Simulation summary

MgZn4Se3Te2 [Cm], +1% biaxial strain in the (001) plane by PBEsol → volume 25.5 Å³ per atom
ScCdAu4 intermetallic [F-43m] by MACE-MPA-0 (machine-learned potential) → volume 19.7 Å³ per atom
BaSrCaFeSe6 [F-43m] by mBEEF → volume 27.7 Å³ per atom
scandium gold germanide ScAuGe [P6_3mc], -0.5% uniaxial strain along [11-20] by HSE06 → volume 18.6 Å³ per atom [experiment: unstrained ScAuGe (P63mc): volume 18.34 Å³/atom (diffraction)]
GaAl3PBi3 [Cm] by HSE12s → volume 28.5 Å³ per atom
Ti3Mo2Co intermetallic [P4/mmm] by r2SCAN → volume 14.9 Å³ per atom
Sr2SnO2SeS [Cm], +1% biaxial strain in the (100) plane by PET-OMAD-S (machine-learned potential) → volume 20.6 Å³ per atom
Fe3Ga [Immm], +1% uniaxial strain along [010] by HSE06 → volume 13.0 Å³ per atom [experiment: unstrained Fe3Ga (Pm-3m): volume 12.45 Å³/atom (diffraction)]
ordered Sc0.75Al0.25N [Cmmm] by r2SCAN → volume 10.7 Å³ per atom
rock-salt BaO [Fm-3m], -1% biaxial strain in the (001) plane by PBEsol → volume 20.7 Å³ per atom
HfZr5In3N3 [Cm] by PET-OMat-S (machine-learned potential) → volume 17.6 Å³ per atom
PdNiGeSi [Pmc2_1] by SevenNet-0 (machine-learned potential) (remark: doubtful: it relaxed to a cell whose proportions differ from the given one's by over 8%) → volume 14.3 Å³ per atom